Simulation summary

Within r2SCAN, wurtzite MgO is found to have an atomic volume of 12 Å3/atom. Experiment gives MgO (Fm-3m) a volume of 9.34 Å³/atom (296 K, diffraction).

tetragonal Li<sub>3</sub>AgBr<sub>4</sub> in I-42m was studied in PBEsol, where its formation energy equals -1.3 eV per atom.

Within PBEsol, Ta2O5 in C2/m (+2% biaxial strain in the (100) plane, other dimensions held) (remark: without LO-TO splitting) is found to have a highest-frequency Γ mode without LO–TO splitting of 942 cm^-1.

tetragonal CoRh<sub>2</sub>Pt in I-4m2 was studied in SevenNet-0 (machine-learned potential), where its incompressibility equals 249 GPa.

tetragonal Y<sub>2</sub>Lu<sub>2</sub>O in P4/mmm was studied in PBEsol, where its formation energy equals -1.1 eV per atom.

Within HSE06, tetragonal Hf<sub>2</sub>Cu<sub>2</sub>Si<sub>2</sub>AsP in P4mm is found to have a calculated band gap of 0.0 eV.

4H-SiC (+0.8% [11-20] uniaxial strain) was studied in PBEsol, where its atomic volume equals 10 Å3/atom. Measurements on unstrained SiC (R3m) find a volume of 10.33 Å³/atom (diffraction).

triclinic CaGa<sub>2</sub>S<sub>3</sub>Se in P1 was studied in r²SCANh, where its atomic volume equals 24 Å3/atom.

monoclinic ScInAl<sub>2</sub>N<sub>4</sub> in C2/m was studied in HISS (remark: doubtful), where its directionally averaged hole effective mass (harmonic mean) equals 0.691 mₑ.

Within HSE06, tetragonal Ga<sub>4</sub>BAs<sub>5</sub> in I-4m2 (+2% [100] uniaxial strain) is found to have a lowest Γ-point phonon frequency excluding acoustic modes (imaginary reported as negative) of 65.64 cm^-1.

Within PBEsol+DMFT, rhombohedral CoIrSi<sub>4</sub> in R-3m is found to have a largest long-lived d-shell local moment in the paramagnetic state of 0.053 Bohr magnetons, an instantaneous d-shell moment (maximum over sites) of 1.281 Bohr magnetons and a m*/m<sub>band</sub> of 1.044.

orthorhombic BaSnO<sub>3</sub> in Imma was studied in LDA, where its atomic volume equals 14 Å3/atom. As measured, BaSnO3 (Pm-3m) has a volume of 13.87 Å³/atom (diffraction).

Within PBEsol, wurtzite-derived Mg<sub>2</sub>PN<sub>3</sub> ((100) in-plane biaxial strain of +1%) is found to have a static dielectric constant ε<sub>0</sub> of 10.

cubic NbIrTiAl in F-43m was studied in PBEsol (remark: not the ground state), where its lowest Γ-point phonon frequency excluding acoustic modes (imaginary reported as negative) equals 145.0 cm^-1.

trigonal Rb<sub>2</sub>SnH<sub>6</sub> in P-3m1 (keeping the K<sub>2</sub>SnH<sub>6</sub> lattice) was studied in r2SCAN, where its lowest Γ-point phonon frequency excluding acoustic modes (imaginary reported as negative) equals 85.43 cm^-1.

Within HSE06, tetragonal MgAu<sub>2</sub>Sn in P4/mmm is found to have a lowest Γ-point phonon frequency excluding acoustic modes (imaginary reported as negative) of 19.66 cm^-1.

GaAl3N3P in Cm (+1.5% biaxial strain in the (010) plane) was studied in HSE06, where its strain energy equals 5.514 meV/atom and its mean in-plane stress σ<sub>∥</sub> (positive = tensile) equals 4.535 GPa.

tetragonal Ga<sub>3</sub>AlP<sub>4</sub> in P-4m2 ((001) in-plane biaxial strain of +1.5%) was studied in PBEsol, where its strain energy equals 3.519 meV/atom and its mean in-plane stress σ<sub>∥</sub> (positive = tensile) equals 1.961 GPa.

Ni3Sn-type LaAl<sub>3</sub> in P6<sub>3</sub>/mmc was studied in optB86b-vdW, where its formation energy equals -0.5 eV per atom. In the lab, it shows a formation enthalpy of -176 kJ/mol (powder, direct calorimetry).

Within PET-OMat-S (machine-learned potential), rhombohedral FeNi<sub>2</sub>Ag in R-3m is found to have an elastic modulus C<sub>44</sub> of 44.83 GPa, a Poisson's ratio (Voigt–Reuss–Hill average) of 0.348, a longitudinal wave speed c<sub>L</sub> in a polycrystal of 4.839 km s⁻¹, a v<sub>t</sub> (polycrystal) of 2.338 km s⁻¹ and a Debye temperature derived from elastic moduli of 333.8 K.

trigonal Hf<sub>2</sub>VS<sub>3</sub>Se<sub>3</sub> in P3m1 was studied in PBEsol+DMFT, where its calculated band gap equals 0.0 eV.

orthorhombic BaS<sub>3</sub> in Aea2 (-1.2% [010] uniaxial strain) was studied in HSE06, where its calculated direct band gap equals 2.194 eV. Experiment gives BaS3 (P-421m) an optical gap of 2.6 eV (give or take 0.1, at room temperature, from a Tauc plot of transmittance, on a polycrystalline film).

Ga3In2Bi5 in I-4m2 (+0.8% biaxial strain in the (100) plane) was studied in r2SCAN, where its atomic volume equals 35 Å3/atom.

Within PBEsol+D3(BJ), tetragonal BaSrCa<sub>2</sub>Li in P4/mmm (keeping the BaSrCa<sub>2</sub>Cu lattice) is found to have a calculated band gap of 0.0 eV.